Simulation summary

Ba2BiCdO6 (Fm-3m, cubic)
functional: r2SCAN, from the Fermi surface
average plasma frequency ωp: 2.76 eV

RaBa2PbTe4 (Cmmm), temperature: 600, bands: hse06, doping: 21
functional: Boltzmann transport at a constant relaxation time (r2SCAN's bands fitted to HSE06's, with spin-orbit coupling)
n-type Seebeck coefficient S (CRTA, n = 10²¹ cm⁻³, T = 600 K): -52 μV K⁻¹
electron conductivity effective mass at n = 10²¹ cm⁻³ and 600 K: 0.89 m_e
n-type Fermi surface complexity factor Nv*K* (10²¹ cm⁻³, 600 K): 1.0
doping-optimized n-type power factor at 600 K for a 10 fs scattering time: 15.3 μW/(cm K²)
best-axis power factor S²σ at optimal electron doping at 600 K for a relaxation time of 10 fs: 33.9 μW/(cm K²)
n-type power factor anisotropy at 600 K (best-axis peak over worst-axis value at the same doping): 10.0

BaCu6O4 (P2/c), temperature: 300
functional: Boltzmann equation in PET-MAD, on a structure that the potential relaxed and DFT didn't
coherence fraction κC/κL at room temperature (MLIP, BTE): 32.22 %
relative contribution of four-phonon processes to the scattering of heat-carrying modes at room temperature, from the Boltzmann transport equation with a machine-learned potential: 14.2 %
cutoff MFP giving half of the total lattice thermal conductivity at room temperature by the BTE with a machine-learned force field: 10.9 nm
lattice thermal conductivity κa at room temperature (Boltzmann transport, ML potential): 0.97 W/m-K
lattice thermal conductivity κb at room temperature from BTE calculations with an ML potential: 1.00 W/m-K
lattice thermal conductivity along [001] at room temperature obtained by solving the BTE with MLIP force constants: 1.19 W/m-K

Hf3ZrO8 (P1, triclinic)
functional: HSE06
computed VBM–CBM gap: 5.5 eV

Zn2I3Cl3 (C2)
functional: r2SCANh
net magnetization: 0.0 μB per atom

CuTe (P-3m1)
functional: r2SCAN+D4
G: 11 GPa
modulus of elasticity: 30 GPa

Li2AlNbO4 (P63/mmc, hexagonal)
functional: TASK
computed Eg^dir − Eg (TASK): 0.00 eV

Pt3Pb2Sb (Cmcm), (310) surface
functional: r2SCAN
electron work function: 4.2 eV

YBiO3 (R3c, rhombohedral)
functional: r2SCAN
lattice thermal conductivity along the a axis at room temperature from the Boltzmann transport equation with r2SCAN: 3.36 W/m-K
phonon thermal conductivity along b at room temperature from r²SCAN Boltzmann transport calculations: 3.36 W/m-K
lattice thermal conductivity κL in the c direction at room temperature from the phonon BTE with the r2SCAN functional: 3.45 W/m-K
thermal-conductivity-weighted median phonon mean free path at room temperature from r2SCAN BTE calculations: 35.2 nm
isotope-pure κph at room temperature, averaged over directions (BTE, r2SCAN): 3.39 W/m-K
r2SCAN BTE 4ph share of heat-carrying phonon scattering at room temperature: 13.0 %

zinc-blende indium(III) phosphide (F-43m, cubic)
functional: DD-RSH-CAM with spin-orbit coupling
computed VBM–CBM gap: 1.4 eV
experiment: band gap = 1.35 eV (sphalerite, at Γ)

Sr2Ca3Si5 (Cmcm, orthorhombic)
functional: r2SCAN, from the optical spectrum
free-carrier plasma energy: 2.41 eV

indium(II) sulfide (Cmce, orthorhombic)
functional: r2SCAN+rVV10
volume per atom: 23 A^3/atom
experiment: InS (Pnnm): volume = 23.29 Å³/atom (diffraction)